Simulation summary

Formula  Space group  Method  V/N [Å³ per atom]  experiment
Cr3MnTe4  P2/m  LDA  20  -
AlN  -  r2SCAN+rVV10  10  volume 10.43 Å³/atom (diffraction)